Sn$_2$SeS (space group Pmc2$_1$, orthorhombic) by r2SCAN+rVV10 -> theoretical VBM–CBM gap 0.74 eV
SiSe (space group Pnma) by hybrid DFT (HSE06) -> theoretical VBM–CBM gap 0.00 eV
In2As2Te5 (space group P-3m1) by vdW-DF-cx -> theoretical VBM–CBM gap 0.00 eV
Lu$_2$Fe$_2$Cl (space group P6$_3$/mmc, hexagonal) by DFT (r2SCAN) -> theoretical VBM–CBM gap 0.00 eV
InGaSeS (space group P$\bar{3}$m1, trigonal) by hybrid DFT (HSE06) -> theoretical VBM–CBM gap 2.08 eV
Cs$_2$TeSe$_4$ (space group C2/m, monoclinic) by r2SCAN+rVV10 -> theoretical VBM–CBM gap 1.17 eV
Bi2ClF5 (space group Immm) by r2SCAN+rVV10 -> theoretical VBM–CBM gap 4.36 eV
Sr$_2$Si$_5$N$_8$ (space group Pmn2$_1$, orthorhombic) by hybrid DFT (HSE06) -> theoretical VBM–CBM gap 4.46 eV; vs measured: band gap = 4.68 eV (orthorhombic, powder, diffuse reflection spectroscopy)
Cs$_2$Ca$_3$I$_8$ (space group C2/m, monoclinic) by r2SCAN+rVV10 -> theoretical VBM–CBM gap 4.42 eV
BiSbTeSe$_2$ (space group R3m, rhombohedral) by hybrid DFT (HSE06) -> theoretical VBM–CBM gap 0.73 eV; vs measured: BiSbTeSe2 (tetradymite solid solution, R-3m): band gap = 0.3 eV (77 K, scanning tunneling spectroscopy)
Sc2O2S (space group P63/mmc) by hybrid DFT (HSE06) -> theoretical VBM–CBM gap 3.20 eV
ReAlGe (space group I4mm, tetragonal) by evGW0 -> theoretical VBM–CBM gap 0.28 eV